First-principles data

With r2SCAN meta-GGA, we obtain for Fe2SrB6 (space group Immm, orthorhombic) a volume of 9.3 Å3/atom.
With r2SCAN meta-GGA, we obtain for SrLi4Br6 (space group Cmcm, orthorhombic) a volume of 23.8 Å3/atom.
Measurements on NiTe (P63/mmc) find a volume of 18.15 Å³/atom (diffraction). Calculations on NiTe (space group P4/nmm) with r2SCAN+rVV10 yield a volume of 20.8 Å3/atom.
With r2SCAN+U+rVV10, we obtain for TiGaK2Cl6 (space group P-1, triclinic) a volume of 27.1 Å3/atom.
With r2SCAN meta-GGA, we obtain for Sr3PdSn3 (space group C2/m) a volume of 30.6 Å3/atom.
Calculations on CeAgPa2O8 (space group F222) with r2SCAN meta-GGA yield a volume of 13.2 Å3/atom.
With r2SCAN meta-GGA, we obtain for CoMg2La (space group Cmcm, orthorhombic) a volume of 22.4 Å3/atom.
With r2SCAN meta-GGA, we obtain for Ru2Eu2O7 (space group Fd-3m, cubic) a volume of 12.4 Å3/atom.
Calculations on Sc2Gd2Ge2C (space group I4/mmm, tetragonal) with r2SCAN meta-GGA yield a volume of 21.1 Å3/atom.
With r2SCAN+rVV10, we obtain for Ag2Ba2SbAs (space group P-6m2, hexagonal) a volume of 29.3 Å3/atom.
With r2SCAN meta-GGA, we obtain for RuMn2Sc3Ge3 (space group Amm2, orthorhombic) a volume of 17.0 Å3/atom.
With r2SCAN meta-GGA, we obtain for Co6TiP4 (space group P-6m2, hexagonal) a volume of 11.1 Å3/atom.
With r2SCAN meta-GGA, we obtain for FePS (space group Pmn21, orthorhombic) a volume of 13.4 Å3/atom.
Calculations on Nb3TiLaBa4O15 (space group P3m1, trigonal) with r2SCAN meta-GGA yield a volume of 13.9 Å3/atom.
Calculations on MoInZnO4 (space group Imma, orthorhombic) with r2SCAN+U yield a volume of 12.4 Å3/atom.
Experiment gives Hg3O2Cl2 (P21/c) a volume of 19.60 Å³/atom (diffraction). Calculations on Hg3O2Cl2 (space group P21/c, monoclinic) with r2SCAN meta-GGA yield a volume of 19.8 Å3/atom.
Calculations on Ni2YSrP2 (space group P-3m1, trigonal) with r2SCAN meta-GGA yield a volume of 18.3 Å3/atom.
With r2SCAN meta-GGA, we obtain for Nb4V2C3As3 (space group C2/c) a volume of 13.6 Å3/atom.
With r2SCAN meta-GGA, we obtain for Sc4GaCSb (space group Cmcm) a volume of 20.2 Å3/atom.
In experiments on Ga4Yb3Ge6 (C2/m), the volume is 21.07 Å³/atom (diffraction). With r2SCAN meta-GGA, we obtain for Ga4Yb3Ge6 (space group C2/m, monoclinic) a volume of 20.7 Å3/atom.
Calculations on AlCuV2 (space group I4/mmm, tetragonal) with r2SCAN meta-GGA yield a volume of 13.4 Å3/atom.
With r2SCAN meta-GGA, we obtain for ZnSc2P (space group Amm2, orthorhombic) a volume of 17.9 Å3/atom.
Calculations on Cu2Ba3Si4 (space group C2/m, monoclinic) with r2SCAN meta-GGA yield a volume of 25.3 Å3/atom.
Calculations on RhRuMn2 (space group P4/mmm, tetragonal) with r2SCAN meta-GGA yield a volume of 13.6 Å3/atom.
Calculations on potassium trithioantimonate(III) (space group P213, cubic) with r2SCAN+rVV10 yield a volume of 29.5 Å3/atom.
Measurements on CdBaGe (P63/mmc) find a volume of 29.99 Å³/atom (diffraction). With r2SCAN meta-GGA, we obtain for CdBaGe (space group P63/mmc, hexagonal) a volume of 30.6 Å3/atom.
With r2SCAN meta-GGA, we obtain for AuCu14Mn (space group Amm2, orthorhombic) a volume of 12.1 Å3/atom.
With r2SCAN+rVV10, we obtain for NaIBr (space group C2/m, monoclinic) a volume of 32.9 Å3/atom.
In experiments on V2MgO4 (Fd-3m), the volume is 10.66 Å³/atom (diffraction). With r2SCAN+U, we obtain for V2MgO4 (space group P1, triclinic) a volume of 10.7 Å3/atom.
In experiments on MnP4O11 (P-1), the volume is 12.91 Å³/atom (diffraction). With r2SCAN+U, we obtain for MnP4O11 (space group P-1, triclinic) a volume of 13.1 Å3/atom.
Calculations on Ga7Zn5Sr (space group Imm2, orthorhombic) with r2SCAN meta-GGA yield a volume of 17.6 Å3/atom.
With r2SCAN meta-GGA, we obtain for SnZn2Ni8 (space group C2/m, monoclinic) a volume of 11.6 Å3/atom.